barbosalite (Fe3(PO4)2(OH)2): calculated and measured properties

### Volume
| source | value | notes |
|---|---|---|
| measured | 10.50 Å³/atom | 110 K, diffraction |
| r2SCAN+U | 10.53 Å³/atom | calculated |

### Density
| source | value | notes |
|---|---|---|
| measured | 3.6 g/cm³ | barbosalite |
| r2SCAN+U | 3.63 g/cm³ | calculated |